DFT results

Crystal; Symmetry; System; Functional; Remark; Volume [Å^3/atom]; experiment
ordered Sn₀.₃₇₅Si₀.₆₂₅; R3m; under 8 GPa pressure; DFT (PBEsol); -; 22.8; -
YNi2; Fd-3m; -; TM; -; 14.9; volume 15.43 Å³/atom (diffraction)
Si₄C₃Ge; I4̄2m; ε_[110] = +1%, uniaxial; hybrid DFT (HSE06); -; 12.5; -
AlB₂N₃; P3m1; -; AM05; -; 7.4; -
barium telluride BaTe; R3m; -; DFT (r2SCAN); -; 44.2; BaTe (Fm-3m): volume 42.62 Å³/atom (diffraction)
CsRbCaCl4; I4mm; +2.4% biaxial strain in the (001) plane; DFT (PBEsol); -; 34.8; -
strontium zinc oxide SrZnO₂; R3̄m; (101̄0) in-plane biaxial strain of +1%; r²SCAN+D4; -; 18.8; unstrained SrZnO2 (Pnma): volume 13.90 Å³/atom (diffraction)
Pt-Pd compound PtPd; P6₃/mmc; -; BLYP; -; 16.4; -
CaMgLaWO₆; Cm; -; DFT (PBEsol); -; 13.3; -
Y₃As₂Bi; P3̄m1; (0001) in-plane biaxial strain of +1.6%; hybrid DFT (HSE06); -; 27.1; -
SrMgS₂O₈; R3̄; (0001) in-plane biaxial strain of +1.5%; hybrid DFT (HSE06); -; 12.2; -
MnPtCoNi5; P4/mmm; -; SevenNet-0 (machine-learned potential); -; 11.8; -
yttrium scandium indium nitride Y₂Sc₃In₂N₇; R3m; -; r²SCAN+D3(BJ); -; 12.5; -
In₂Al₂SbAs₃; Cm; -; PET-OMat-S+D3(BJ) (machine-learned potential); -; 26.9; -
W₃SSe₅; P3m1; -; GFN1-xTB (tight binding); -; 17.7; -
Ni-Au-Sn compound Ni₂AuSn₂; P3m1; under 9 GPa pressure; MACE-MPA-0 (machine-learned potential); -; 16.3; -
ZrTe; P4/nmm; -; mBEEF; doubtful: it relaxed to a cell whose proportions differ from the given one's by over 8%; 27.9; ZrTe (P-6m2): volume 23.68 Å³/atom (diffraction)
AlB2-type TiB₂; -; -; r²SCAN-L; -; 8.5; volume 8.59 Å³/atom (diffraction)
zirconium ruthenium silicide ZrRu₂Si; Fm3̄m; ε_[001] = -2%, uniaxial; DFT (r2SCAN); -; 14.6; -
Cd2SnGeP4; I-4; -; OFR2; -; 23.7; -
Cu₂HgSiSTe₃; Cm; -; DFT (PBEsol); -; 25.0; -
Li2RuGa3; R-3m; -; hybrid DFT (HSE06); -; 16.1; -
Ir5RhSi4; C2/m; +2.4% biaxial strain in the (001) plane; DFT (PBEsol); -; 14.4; -
InCrO2; R-3m; -; MACE-MPA-0 (machine-learned potential); -; 13.5; -
sodium nickel oxide Na₂NiO₂; P3̄m1; -; vdW-DF; -; 14.8; Na2NiO2 (Cmc21): volume 11.84 Å³/atom (diffraction)
Nb-Ni compound Nb₂Ni; I4/mcm; -; TM; -; 15.4; -
Ir-Cu-Al compound IrCuAl₃; I4mm; -; MACE-MPA-0 (machine-learned potential); -; 14.3; -
Ta-Pt-Co-Al compound TaPtCoAl; P4mm; -; DFT (r2SCAN); -; 13.8; -
PbSi₅C₄Ge₂; P3m1; -; r²SCAN-L; -; 14.8; -
zirconium vanadium antimonide ZrVSb; I4/mmm; -; SOGGA11; -; 20.3; -
Sr2AgAuCu2Si4; C222; -; DFT (PBEsol); -; 18.2; -
indium gallium aluminum arsenide In₂GaAlAs₄; P3m1; -; hybrid DFT (HSE06); -; 25.7; -